DFT results

| Crystal | Space group | Case | Functional | Remark | Result | measured |
|---|---|---|---|---|---|---|
| Fe8Mn | R-3 | - | r²SCAN | the magnetic order is undecided | maximum local moment m_max 3.43 Bohr magnetons; volume magnetization μ0M 2.66 T; abs((N_↑ − N_↓)/(N_↑ + N_↓)) at EF 68 %; energetic preference for ferromagnetism over the lowest-lying alternative ordering 1 meV per magnetic atom | - |
| Zr3Ca2O8 | C2/m | neutral V_{Zr} center, Zr-rich | r²SCAN | - | formation energy E_f 14.57 eV | - |
| Ga4GeSb2Se | I-4 | (102) surface | r²SCAN+rVV10 | - | surface energy σ 0.72 J/m² | - |
| BiGdO3 | R-3 | - | r²SCAN | - | mean atomic volume 15.9 Å³ per atom | - |
| HfBi17Y6O36 | P1 | - | r²SCAN | - | mass density 7.79 g/cm3; energy above the lowest-energy combination of other phases 99 meV/atom; cohesion energy 4.84 eV per atom | - |
| AlAg2BSe4 | I-4 | - | a search for surface states (r²SCAN+rVV10) | - | computed in-gap extent of unoccupied surface states below the bulk CBM 0.00 eV; computed energy by which filled surface states extend into the bandgap 0.00 eV; computed total extent of surface states into the band gap 0.00 eV | - |
| α-AgSbS2 | C2/c | - | r²SCAN+rVV10 | no self-trapped carrier was found | self-trapped hole (STH) binding energy 0.00 eV | - |
| Sc5Sb2 | Cmcm | compare: mixture | RPBE against the same mixture relaxed again | - | ΔE_RPBE vs. competing-phase mixture 16 meV/atom | - |
| Sc4TiN5 | R-3m | - | r²SCAN+rVV10 | - | shear modulus of elasticity 182 GPa; tensile modulus 433 GPa | - |
| CaZnF4 | I41/a | - | PBE0 | - | net spin moment 0.00 μ_B/atom | - |
| Magnéli phase Ti9O17 | - | - | r²SCAN | the magnetic order is undecided | net spin moment 0.04 μ_B/atom | - |
| wurtzite GaN | P63mc | (10-10) slab | HSE06, as a correction to r²SCAN | - | HSE06 electron affinity 3.18 eV; HSE06 E_vac − E_VBM at the most stable surface 6.39 eV | electron affinity = 4.06 eV ((10-10) face, scanning tunnelling spectroscopy in vacuum); GaN (P63mc): ionisation energy = 7.5 eV (p-type; sum of electron affinity and band gap) |
| In8NiCa2 | P4/mmm | - | r²SCAN | - | ΔHf -0.36 eV per atom | - |
| Ba3SbBO3 | P63/mmc | - | r²SCAN+rVV10 | - | ΔHf -2.57 eV per atom | - |
| Bi3Cd5O12 | R-3 | - | r²SCAN | - | net spin moment 0.00 μ_B/atom | - |
| BaSn(BO3)2 | R-3 | (0001) surface | r²SCAN | - | surface energy σ 0.87 J/m² | - |
| Mn2CaGe2 | I4/mmm | (103) slab | r²SCAN | - | WF 4.01 eV | - |
| Ga3Pt4Y2 | Cmce | (021) slab | RPBE | - | adsorption energy of OOH calculated with the RPBE functional 2.65 eV | - |
| hexagonal TiBaO3 | P63/mmc | - | r²SCAN+rVV10 | - | mass density 5.92 g/cm3; energy above the lowest-energy combination of other phases 9 meV/atom; cohesion energy 6.60 eV per atom | density = 5.806 g/cm³ (hexagonal) |
| RbFe2P2 | I4/mmm | (001) surface, no spin | r²SCAN | - | surface energy σ 0.43 J/m² | - |
| Tm2V3Ge4 | Pnma | - | r²SCAN | - | mass density 8.44 g/cm3; energy above the lowest-energy combination of other phases 7 meV/atom; electronic DOS g(EF) 0.34 per eV per atom | - |
| BiHgP | P3m1 | (01-11) slab | r²SCAN+rVV10 | - | surface energy σ 0.49 J/m² | - |
| Ti3HfCN3 | Pm-3m | - | RPA on RPBE's orbitals, for r²SCAN's lowest face | - | surface formation energy calculated within the random-phase approximation (RPA) 1.77 J/m² | - |
| Zr4YN5 | R-3m | - | r²SCAN | - | mass density 6.97 g/cm3; energy above the lowest-energy combination of other phases 15 meV/atom; cohesion energy 7.03 eV per atom; electronic DOS g(EF) 0.28 per eV per atom | - |